Calculations on rhombohedral FeAuOS (R3m) ((0001) biaxial strain, ε = -1.2%) with rev-vdW-DF2 (remark: doubtful: the average over energy may be far from the value at the Fermi level itself, and can even change the other way) yield an average DOS within approximately ±0.2 eV of the Fermi level of 0.437 states/eV per atom, an avg. Fermi velocity v_F of 2.762 10⁵ m/s and a spin polarisation of the electronic states near the Fermi level of -24.48 %.

Calculations on fluorite-type niobium dihydride with WC yield a V/N of 7.7 Å^3/atom. In experiments on it, the volume is 7.92 Å³/atom (diffraction).

Calculations on YAl3 (Fm-3m) with r2SCAN (remark: without LO-TO splitting) yield a highest optical phonon frequency at Γ of 260 cm⁻¹.

With GLLB-SC, we obtain for monoclinic GeSiN2O (Cm) ([100] axis strained uniaxially by -1.5%) a CBM effective mass of 0.46 m0.

Calculations on trigonal barium disilicide (P-3m1) with r2SCAN yield a V/N of 25.5 Å^3/atom. Measurements on BaSi2 (P-3m1) find a volume of 25.20 Å³/atom (diffraction).

Calculations on cubic ordered Sn0.125Si0.375Ge0.5 (P-43m) ((001) biaxial strain, ε = +2%) with PBE (remark: without LO-TO splitting) yield a highest optical phonon frequency at Γ of 359 cm⁻¹.

With r2SCAN, we obtain for orthorhombic VTi2HfS8 (Pmmm) (remark: doubtful: it includes the strain energy of another functional's geometry) an E_f of -1.33 eV atom⁻¹.

With r2SCAN, we obtain for orthorhombic iron disulfide ((001) biaxial strain, ε = +1.5%) a hole conductivity effective mass (directional harmonic mean) of 0.855 m0, an energy relative to the unstrained structure of 6.219 meV per atom and an average in-plane stress (σ_xx + σ_yy)/2 (tensile > 0) of 5.108 GPa.

Calculations on hexagonal LiO (P63/mmc) (-0.8% uniaxial strain along [11-20]) with PBEsol yield an energy relative to the unstrained structure of 0.230 meV per atom and a tension-positive uniaxial stress of -1.173 GPa.

Calculations on InAlO3 (C2/m) with PBEsol yield a CBM effective mass of 0.25 m0.

With PET-OMat-S (machine-learned potential), we obtain for monoclinic ordered NbAs0.25P0.75 (C2) a minimum optical phonon frequency ω_min at the Γ point (imaginary modes negative) of 143.4 cm⁻¹.

With HSEsol, we obtain for monoclinic TiZr2Pb3O9 (Pm) (ε_biax = +2% in the (001) plane, all other strains zero) a computed lowest direct bandgap of 4.064 eV.